Simulation summary

| Crystal | Symmetry | Case | Functional | Remark | Result | measured |
|---|---|---|---|---|---|---|
| Pt₂Al₃ | - | (101̄0)-oriented film, approx. thickness 11 Å, Si instead of the outermost Al | GGA-PBEsol | - | mean distance to the nearest neighbour 2.459 Å; height between the outermost atoms 9.364 Å; distance from a replaced site to the nearest atom of the rest of the film 2.366 Å | - |
| In₂AlP₂As | No. 156 | - | PET-OMAD-S (machine-learned potential) | - | shear modulus (Hill average) 30.77 GPa; Young's modulus (Hill average) 79.79 GPa; elastic constant C11 112.4 GPa; elastic constant C12 44.78 GPa; elastic constant C13 37.19 GPa; elastic constant C33 125.9 GPa | - |
| HfZr2N3 | P-3m1 | - | LDA | - | volume 11 Å³/atom | - |
| TaSiC2 | P3m1 | - | r²SCAN | doubtful: it includes the strain energy of another functional's geometry | formation energy -0.1 eV/atom | - |
| Ge₃Si₂C₃ (112̄0) | No. 156 | slab thickness = 4.9 Å | GGA-PBE | - | mean distance to the nearest neighbour 1.904 Å; distance between the film's outermost nuclei 4.783 Å; shortest distance between two atoms 1.373 Å | - |
| Li₄GeSiS₆ | No. 8 | - | GGA-PBE | - | lattice constant a 6.843 Å; lattice constant b 11.78 Å; lattice constant c 6.118 Å | - |
| orthorhombic Ta₃N₅ (010) | - | slab thickness = 10.2 Å | WC | - | surface energy 1.6 J/m2 | - |
| vacancy-ordered double perovskite Rb₂PtI₆ | - | - | GGA-PBE | - | volume 43 Å³/atom | volume 39.20 Å³/atom (diffraction) |
| YNi₂B₂C | No. 139 | neutral Y vacancy, 30-atom supercell | GGA-PBE | - | mean outward shift of the defect site's first shell of neighbours 0.038 Å; largest shift of a host atom 0.082 Å | - |
| Ta₅Nb (100) | No. 10 | slab thickness = 5.7 Å | GGA-PBEsol | - | mean distance to the nearest neighbour 2.663 Å; distance between the film's outermost nuclei 4.131 Å; shortest distance between two atoms 2.652 Å | - |
| PdCoOSe | No. 160 | - | GGA-PBE | - | formation energy -0.3 eV/atom | - |
| Ni7Sn4 | P-6m2 | neutral Ni-on-Sn antisite (11-fold site), 33-atom cell | GGA-PBE | doubtful | net spin moment of the cell 0.492 μB; largest spin moment on one atom 0.244 μB | - |
| HfPtGe2 | Pmn21 | (100) surface, 3.8 Å film | GGA-PBEsol | doubtful: the gap is so narrow that the bands may be crossed or inverted | calculated band gap 0.1 eV | - |
| MoTe₂ | No. 11 | 2D sheet, number of layers: 2 | LDA | - | work function 4.8 eV | MoTe2 (1T' (monoclinic), P21/m): work function 4.5 eV (film, UPS) |
| ordered HgS₀.₅Se₀.₅ | No. 156 | Sb incorporated on the Se sublattice (site 2 of 3), 1 in every 9 substituted | vdW-DF-cx | doubtful: the moment doesn't fit the electron count, so bands are partly filled on this k-mesh | net spin moment of the cell 0.654 μB; largest spin moment on one atom 0.204 μB | - |
| Mn₃Ga (0001) | No. 194 | slab thickness = 4.0 Å | SevenNet-0 (machine-learned potential) | - | surface energy 1.7 J/m2 | - |
| ZrNi4Zn | F-43m | neutral Zr-on-Zn antisite, 24-atom cell, from the pure elements | GGA-PBEsol | - | formation energy 0.0 eV | - |
| PdNiSi₂ (010) | No. 26 | slab thickness = 5.8 Å | PET-MAD-S 1.6 (machine-learned potential) | - | surface energy 1.9 J/m2 | - |
| ZnSnPAs (010) | No. 9 | slab thickness = 12.3 Å | GGA-PBE | - | surface energy 0.6 J/m2 | - |
| t-ZrO₂ (100) | - | slab thickness = 9.1 Å | PBE0@PBE | - | electron affinity 1.1 eV | ZrO2 (phase not stated): electron affinity 2.07 eV |
| Ru2IrAg | Pmmm | - | GGA-PBE | - | bulk modulus 205 GPa | - |
| ScSbSe₂Te | No. 160 | - | optB88-vdW | - | density of states within about 0.4 eV of the Fermi level 0.193 states/eV per atom | - |
| Pd₂AgSn₂ (112̄0) | No. 156 | slab thickness = 8.9 Å | PET-OMat-S (machine-learned potential) | - | surface energy 0.8 J/m2 | - |
| KAgIn₂Se₂ | No. 164 | - | GGA-PBE | - | formation energy -0.5 eV/atom | - |
| ordered HfS₀.₇₅Se₁.₂₅ | - | 2D sheet | GGA-PBE | - | electron affinity 5.0 eV | - |
| WSi₃C₄ (112̄0) | No. 156 | slab thickness = 7.8 Å | GGA-PBE | - | mean distance to the nearest neighbour 1.860 Å; distance between the film's outermost nuclei 6.571 Å; shortest distance between two atoms 1.762 Å | - |
| SnPb3Te4 | Pm-3m | - | r²SCAN+rVV10 | doubtful: the cell and its end members may not have kept one structure | energy of mixing from SnTe and PbTe in the Fm-3m structure 5.330 meV/atom | - |
| VMo₄ (010) | No. 69 | slab thickness = 8.9 Å | GGA-PBE | - | surface energy 2.8 J/m2 | - |
| SiSn | P-6m2 | - | GFN1-xTB (tight binding) | - | volume 27 Å³/atom | - |
| Ga₂Al₃As₄Sb (112̄0) | No. 160 | slab thickness = 6.2 Å | GGA-PBE | - | mean distance to the nearest neighbour 2.493 Å; distance between the film's outermost nuclei 5.008 Å; shortest distance between two atoms 2.449 Å | - |
| RbH | No. 139 | neutral H self-interstitial, (001)-oriented, in-plane biaxial strain of -2%, supercell size 32 atoms | GGA-PBEsol | - | largest spin moment on one atom 0.034 μB | - |
| K₅Sr₂Sb₃ | No. 139 | - | PBE+D4 | - | electron effective mass 0.16 m_e | - |